| Crystal | Symmetry | Case | Functional | Remark | Result | measured |
|---|---|---|---|---|---|---|
| MoTe2 | - | sheet | HSE06@PBE | - | electron affinity 3.30 eV | - |
| AlSc2N3 | #139 | (110) in-plane biaxial strain of +1.2% | PBE | without LO-TO splitting | top optical phonon 678 cm-1 | - |
| trigonal Se | P3221 | +1.6% biaxial strain in the (10-10) plane | PBEsol+D3(BJ) | - | volume 22.6 Å³/atom | unstrained Se (P3121): volume = 26.10 Å³/atom (diffraction) |
| MnPBr | #29 | in the ferromagnetic phase | r2SCAN | - | net moment 1.02 μB/atom | - |
| AlTaSe4 | P2/m | - | MACE-MPA-0 (machine-learned potential) | doubtful: it includes the strain energy of another functional's geometry | energy of formation -0.70 eV/atom | - |
| RuTiCa2O6 | #123 | - | MACE-MPA-0 (machine-learned potential) | - | lowest optical phonon at the zone centre (negative if imaginary) -94.11 cm⁻¹ | - |
| Sn11Ga | #8 | (001) in-plane biaxial strain of -2.4% | PBEsol | doubtful | energy relative to the unstrained cell 8.266 meV/atom | - |
| ordered LiGa0.5Al0.5Ge | #160 | - | PBE | - | volume 18.4 Å³/atom | - |
| PbGeSSe | #160 | same cell size and shape as PbSnSSe | PBEsol | - | computed smallest direct gap 0.543 eV | - |
| PdHfSi | #62 | +2.25% [001]/[010] shear strain | PBE | - | mean distance to the nearest neighbour 2.560 Å; shortest distance from Hf to its first shell of neighbours 2.731 Å; longest distance from Hf to its first shell of neighbours 3.468 Å | - |
| SnCuAu2 | #11 | - | PBE | - | volume 18.5 Å³/atom | - |
| Ag2NiRu | #160 | - | PW91 | - | density of states within about 0.2 eV of the Fermi level 1.046 states/eV per atom; mean Fermi velocity 3.237 10⁵ m/s | - |
| Ga2PSb | P-4m2 | on the lattice of Ga2AsSb | optB88-vdW | - | computed band gap 0.00 eV | - |
| Hf3CaBa2O9 | #123 | - | LAK | - | computed smallest direct gap 4.686 eV | - |
| Ni2AuIn3 | Cmmm | - | PBE | - | energy of formation -0.19 eV/atom | - |
| Ag3Ca3PAs2 | #174 | (0001) in-plane biaxial strain of +1.2% | PBEsol | - | lattice constant a 7.121 Å; lattice constant c 4.181 Å; density 5.649 g/cm³; mean distance to the nearest neighbour 2.775 Å; shortest distance from Ca to its first shell of neighbours 2.950 Å; longest distance from Ca to its first shell of neighbours 3.750 Å | - |